According to r²SCAN, the (211) surface of MgPd4Au4 [I4/mmm] has a surface energy per unit area of 1.40 J/m².

According to HSE06, pyrite-type ZnSe2 [Pa-3] has a calculated VBM–CBM gap of 1.66 eV.

At the r²SCAN level, orthorhombic Br3 Rb1 Sr1 [Cmcm] shows a volume per atom of 37.3 Å3/atom.

At the PBEsol+DMFT at 600 K with a fixed double counting, paramagnetic level, Cu2Cr3SbS8 [R-3m] shows a band gap of the paramagnetic state from DMFT of 0.0 eV, a maximum instantaneous local moment along a single axis (DMFT) of 3.33 μ_B and a long-time μ_loc (DMFT) of 3.10 μ_B.

According to r²SCAN, cubic AlV2O4 (001) has a surface energy per unit area of 1.96 J/m².

At the r²SCAN level, tetragonal Fe2 Ge2 Nd1 [I4/mmm] (remark: 4f moments left out) shows a maximum local magnetic moment of 2.82 μ_B, a saturation magnetic polarisation J_s of 0.71 T, a magnitude of the spin polarization at the Fermi level of 28 % and an energetic preference for ferromagnetism over the lowest-lying alternative ordering of 22 meV per magnetic atom. Measurements on it find a saturation moment per atom of 0.64 μB (in a saturating field, along c, 2 K, SQUID magnetisation at 55 kOe).

According to r2SCAN+U, rhombohedral VF3 (vanadium(III) fluoride) [R-3c] has a density ρ of 3.56 g/cm³ and an energy above the convex hull of competing phases of -127 meV atom⁻¹. Experimentally, it has a density of 3.363 g/cm³ (292 K).

At the r²SCAN level, RhPt3 [I4/mmm] shows a volume per atom of 15.0 Å3/atom.

At the r²SCAN level, monoclinic Mn1 Ni5 [C2/m] shows a density ρ of 8.76 g/cm³, an energy above the convex hull of competing phases of 45 meV atom⁻¹, an atomization energy per atom of 4.51 eV per atom and a DOS(E_F) of 0.79 per eV per atom.

At the r²SCAN level, MgSiO3 [Pbcn] shows a density ρ of 3.10 g/cm³, an energy above the convex hull of competing phases of 6 meV atom⁻¹ and an atomization energy per atom of 6.04 eV per atom. In experiments on it, the density is 3.1 g/cm³ (protoenstatite, 293 K).

At the r²SCAN level, hexagonal K1 Mo3 Se3 [P63/m] shows a density ρ of 5.71 g/cm³, an energy above the convex hull of competing phases of -113 meV atom⁻¹ and an atomization energy per atom of 4.46 eV per atom.

At the r²SCAN level, the (100) face of cubic HgFe2O4 (mercury ferrite) [Fd-3m] shows a surface energy per unit area of 0.73 J/m².

According to r²SCAN, tetragonal Mg5 S1 Se4 (110) [I-4] has a surface energy per unit area of 0.71 J/m².

At the PBEsol+DMFT at 600 K, paramagnetic level, HfV3O9 [Cc] shows a maximum instantaneous local moment along a single axis (DMFT) of 1.58 μ_B, a largest dynamically screened local magnetic moment along a single axis in the paramagnetic phase (DMFT) of 0.85 μ_B and an E_g (DMFT, paramagnetic) of 0.48 eV.

At the spin-polarised G0W0@r2SCAN level, orthorhombic CuSiO3 (copper metasilicate) [Pmma] shows a G0W0 quasiparticle energy of the lowest unoccupied d level measured from E_C (r2SCAN start) of 0.00 eV.

According to HSE06, β-gallium(III) selenide [Cc] has an E_form of -0.70 eV per atom. In experiments on Ga2Se3 (cubic, F-43m), the formation enthalpy is -408.8 kJ/mol (298 K).